Computed values

r2SCAN meta-GGA run on calcium molybdenum oxide Ca3MoO5 in #2 (remark: the magnetic order is undecided) finished: maximum local magnetic moment = 1.09 μ_B, saturation magnetic polarisation J_s = 0.20 T, energy by which FM order is favored over the best competing order = 0.0 meV per magnetic atom
r2SCAN meta-GGA run on ScSbF6 in Pna21 finished: formation energy = -3.35 eV/atom
HSE06 hybrid DFT run on MgFeMoO4 in Imm2 finished: cell volume per atom = 10.9 Å^3/atom
r2SCAN+DMFT at 600 K with a fixed double counting, paramagnetic run on cobalt silver carbide Co6Ag3C in #69, double counting: fixed, bands: r2scan, kelvin: 600 finished: band gap of the paramagnetic state from DMFT = 0.0 eV, largest long-lived local moment along one axis in paramagnetic DMFT = 1.11 μ_B, max. local √⟨m_z²⟩ (DMFT) = 1.67 μ_B
r2SCAN meta-GGA run on ordered YIn0.25Al0.75 in #123 finished: net magnetization = 0.00 Bohr magnetons per atom
r2SCANh run on 2H-NbLiS2 finished: net magnetization = 0.00 Bohr magnetons per atom
r2SCAN meta-GGA run on yttrium molybdenum nitride Y2Mo3N6 in #193 finished: net magnetization = 0.00 Bohr magnetons per atom
r2SCAN meta-GGA run on hafnium manganese cobalt silicide HfMn3Co8Si4 in #221, (110) facet finished: surface energy σ = 2.27 J/m^2
r2SCAN meta-GGA run on intermetallic Fe4CoPd6Pt7 in #25 finished: bulk modulus K = 216 GPa
r2SCAN+rVV10 run on α-MnS in #225 finished: cell volume per atom = 17.0 Å^3/atom [lab value: volume = 17.82 Å³/atom (diffraction)]
PBEsol+DMFT at 600 K with a fixed double counting, paramagnetic run on HoFe4Al8 in I4/mmm (remark: 4f levels left out; 4f moments left out) finished: band gap of the paramagnetic state from DMFT = 0.0 eV, DFT+DMFT mass enhancement factor = 2.70, DMFT Sommerfeld coefficient per mole of formula units = 137.0 mJ/(mol K²), DMFT instantaneous local magnetic moment = 1.94 μ_B, long-time local moment from DMFT = 1.00 μ_B
r2SCAN meta-GGA run on NbSc3Ag6NdKO12 in #149, (11-20) facet (remark: 4f levels left out) finished: E_vac − E_VBM = 5.35 eV